LiAuThTe3 in Cmcm, orthorhombic by r²SCAN+rVV10 => volume 30.1 Å³ per atom
V2W5Cr in Pbam, orthorhombic by r2SCAN => volume 14.8 Å³ per atom
Ca2Co2Sn2C in C2/m, monoclinic by r2SCAN => volume 19.4 Å³ per atom
BaLaMg2 in Pmm2, orthorhombic by r2SCAN => volume 35.2 Å³ per atom
TiV2Cr in Immm, orthorhombic by r2SCAN => volume 14.1 Å³ per atom
CeNp3O8 in Cmmm, orthorhombic by r2SCAN => volume 13.3 Å³ per atom
V2RuGa in F-43m by r2SCAN => volume 13.7 Å³ per atom
VTc in Pm-3m by r2SCAN => volume 13.6 Å³ per atom [experiment: volume 13.84 Å³/atom (diffraction)]
NaYbP2S6 in P-1, triclinic by r2SCAN => volume 22.6 Å³ per atom
MgPd4PtAs in P4/mmm, tetragonal by r2SCAN => volume 15.7 Å³ per atom
Sr6AgAu5 in Cmmm, orthorhombic by r2SCAN => volume 27.9 Å³ per atom
Cu6IrO8Br in Fm-3m, cubic by r2SCAN => volume 11.6 Å³ per atom
C8H8INO in P21/c by r²SCAN+rVV10 => volume 11.1 Å³ per atom
Sr4HfP4 in P-43n, cubic by r²SCAN+rVV10 => volume 28.8 Å³ per atom
RuHBr4 in C2/c, monoclinic by r²SCAN+rVV10 => volume 27.6 Å³ per atom
K3YAc2S6 in C2/m, monoclinic by r²SCAN+rVV10 => volume 29.0 Å³ per atom
La3CuSn2 in Pnma, orthorhombic by r2SCAN => volume 30.4 Å³ per atom
Zr4CuP in P4/mcc, tetragonal by r2SCAN => volume 18.9 Å³ per atom
YCuZn in C2/m, monoclinic by r2SCAN => volume 18.5 Å³ per atom
YRh6Ge4 in P-6m2, hexagonal by r2SCAN => volume 15.4 Å³ per atom
C39H32CuIOP2 in P1, triclinic by r²SCAN+rVV10 => volume 10.3 Å³ per atom
VMo2 in C2/m, monoclinic by r2SCAN => volume 14.8 Å³ per atom
Hf2I3Br3 in P-62m, hexagonal by r²SCAN+rVV10 => volume 34.9 Å³ per atom
In4GaSn5 in Cmmm, orthorhombic by r2SCAN => volume 26.0 Å³ per atom